Computed values

[r²SCAN] HgCd2S3 (Cmc21): cell volume per atom = 26 Å^3/atom
[r²SCAN+U] KFeCr2O8 (potassium iron chromium oxide) (C2/m, No. 12): bulk modulus = 32 GPa
[r²SCAN+rVV10] K3Ag2 intermetallic (C2/c, No. 15): bulk modulus = 12 GPa
[r²SCAN] CuAlGeTe4 (I-4): lattice thermal conductivity along the most conductive direction at 300 K (BTE, r2SCAN) = 5.31 W/m·K
[r²SCAN] CeCuAl4 intermetallic (Cmcm, No. 63): heat of formation = -0.4 eV atom⁻¹
[r²SCANh] garnet-type Ga3Na3Te2O12: low-frequency dielectric constant = 8
[Boltzmann equation in the hybrid HSE06, with Cu's mass set to 300] Y4CuTe3 (yttrium copper telluride) (Cmmm, No. 65), temperature: 300, mass of: Cu, mass: 300.0 (remark: without scattering by electrons; metallic, and in good metals electrons carry most of the heat; the lattice part leaves out scattering by electrons, so may be too high): ⟨κ_l⟩ (300 K, BTE, HSE06, one element assigned a different mass) = 6.28 W/m·K, lattice thermal conductivity along the most conductive direction at 300 K from the Boltzmann transport equation (HSE06, atomic mass of one element changed) = 7.05 W/m·K, lattice thermal conductivity along the least conductive direction at 300 K (BTE, HSE06, atomic mass of one element changed) = 5.33 W/m·K, lattice thermal conductivity anisotropy ratio κ_max/κ_min at 300 K (BTE, HSE06, one element's mass changed) = 1.32, directionally averaged lattice thermal conductivity of the isotopically pure crystal at 300 K from the Boltzmann transport equation using HSE06, with an altered atomic mass for one element = 6.37 W/m·K, HSE06 phonon BTE thermal conductivity in the a direction at 300 K with a modified mass for one atomic species = 7.05 W/m·K
[phonons at Γ and the response to a field (r²SCAN)] Bi2O2Se (I4/mmm, No. 139): effective polar optical phonon energy = 31 meV
[r²SCAN] Al6IrO12 (aluminum iridium oxide) (R-3, No. 148): magnetic moment = 0.0 μB/atom
[r²SCAN with independent particles and HSE06's gap, where absorption reaches 1 per μm] Y3GaO6 (Cmc21) (remark: by direct transitions alone, 0.25 eV above the indirect gap): E(α = 1 μm⁻¹) = 5.69 eV
[r²SCAN+rVV10] Na3Cd4 intermetallic (Immm, No. 71), (1 0 3)-oriented surface (remark: perhaps lowered by a distortion): surface energy γ = 0.5 J/m²
[r²SCAN+rVV10] BiScSe3 (P21/m): density = 5.95 g cm⁻³, formation energy with respect to competing phases = 35 meV per atom, cohesion energy = 4.15 eV atom⁻¹
[rev-vdW-DF2] BaSrZn intermetallic (P4/nmm, No. 129): calculated bandgap energy = 0.0 eV
[r²SCAN] Zr8C5 (zirconium carbide) (R-3m, No. 166): magnetic moment = 0.0 μB/atom
[r²SCAN] Mg2NbN3 (C2/c): lattice thermal conductivity κ_a at 300 K from r2SCAN BTE calculations = 27.28 W/m·K, κ_L along b at 300 K (r2SCAN, phonon BTE) = 13.96 W/m·K, lattice thermal conductivity along [001] at 300 K obtained by solving the BTE with r2SCAN force constants = 27.06 W/m·K, phonon mean-free-path at a normalised accumulated thermal conductivity of 0.5 at 300 K (Peierls–Boltzmann equation, r²SCAN) = 107.3 nm, isotopically pure average lattice thermal conductivity at 300 K (r2SCAN, BTE) = 20.22 W/m·K, Γ_4ph/Γ_total of heat-carrying phonons at 300 K (r2SCAN, BTE) = 4.3 %
[r²SCAN+U] TiNi4GeO8 (F-43m, No. 216): phonon mean free path at 50% cumulative lattice thermal conductivity at 300 K (BTE, r2SCAN+U) = 131.2 nm, four-phonon contribution to the total scattering rate of heat-carrying phonons at 300 K (BTE, r2SCAN+U) = 3.0 %
[r²SCAN+rVV10] FeCo5Ga2 intermetallic (P4/mmm, No. 123): density = 8.93 g cm⁻³, formation energy with respect to competing phases = -3 meV per atom, cohesion energy = 4.66 eV atom⁻¹, DOS at the Fermi level = 0.29 per eV per atom
[r²SCAN] Ag2GeSeS2 (Cc, No. 9): bulk modulus = 53 GPa
[r²SCAN+rVV10] defect chalcopyrite Al2CdSe4 (I-4, No. 82): density = 4.48 g cm⁻³, formation energy with respect to competing phases = -21 meV per atom, cohesion energy = 3.76 eV atom⁻¹; vs measured: density 4.54 g/cm³ (tetragonal, chalcopyrite type, calculated from X-ray cell)
[Boltzmann equation in PET-MAD, on a structure that the potential relaxed and DFT didn't] HfSi2O6 (C2/c), temperature: 300, grain: 20: orientationally averaged lattice thermal conductivity κ_lat with grain-boundary scattering (d = 20 nm, T = 300 K, ML potential, BTE) = 3.71 W/m·K
[r²SCAN] NaNi4H8 (sodium nickel hydride) (C2/m, No. 12): calculated bandgap energy = 0.0 eV
[r²SCAN+U with the gap of HSE06, with independent particles] Ba2V3O9H (P2_1/m, No. 11): extinction coefficient k of the film at 193 nm = 0.74, index of refraction of the film at 193 nm = 2.30
[r²SCAN+U] NiSr2TeO6 (I4/m, No. 87), (1 0 1)-oriented surface (remark: may be polar): surface energy γ = 1.8 J/m²
[HSE06] Y4Se7 (yttrium selenide) (P-42m, No. 111): calculated bandgap energy = 0.0 eV
[r²SCAN] double perovskite TaInBa2O6: cell volume per atom = 14 Å^3/atom
[r²SCAN+rVV10] NbI2Br2 (Immm, No. 71): lattice thermal conductivity κ_a at 300 K from r2SCAN BTE calculations = 2.74 W/m·K, κ_L along b at 300 K (r2SCAN, phonon BTE) = 0.65 W/m·K, lattice thermal conductivity along [001] at 300 K obtained by solving the BTE with r2SCAN force constants = 0.49 W/m·K, phonon mean-free-path at a normalised accumulated thermal conductivity of 0.5 at 300 K (Peierls–Boltzmann equation, r²SCAN) = 12.8 nm, isotopically pure average lattice thermal conductivity at 300 K (r2SCAN, BTE) = 1.30 W/m·K, Γ_4ph/Γ_total of heat-carrying phonons at 300 K (r2SCAN, BTE) = 21.1 %
[linear response in r²SCAN] CaNi5Si2 (Immm): electron-phonon coupling constant λ = 0.28
[r²SCAN] Ba3In3N5 (barium indium nitride) (C2/c, No. 15): bulk modulus = 66 GPa
[r²SCAN] ordered Sc1.5Al0.5N (P6_3/mmc, No. 194): density = 3.62 g cm⁻³, formation energy with respect to competing phases = 59 meV per atom, cohesion energy = 5.78 eV atom⁻¹, DOS at the Fermi level = 0.35 per eV per atom
[r²SCAN+rVV10] kotulskite (PdTe) (P6_3/mmc, No. 194): cell volume per atom = 21 Å^3/atom; vs measured: volume 21.17 Å³/atom (diffraction)
[r²SCAN] Co5Ga intermetallic (P-62m, No. 189): Fermi velocity (RMS average) = 5.34 10⁵ m/s, plasma frequency along the a axis = 5.45 eV, ω_p (E ∥ b) = 5.45 eV, ħω_p,c = 5.76 eV
[strained cells' levels (r²SCAN, without spin-orbit coupling)] CsLaZnTe3 (cesium lanthanum zinc telluride) (Cmcm, No. 63): deformation potential E_def of the valence band = 1.8 eV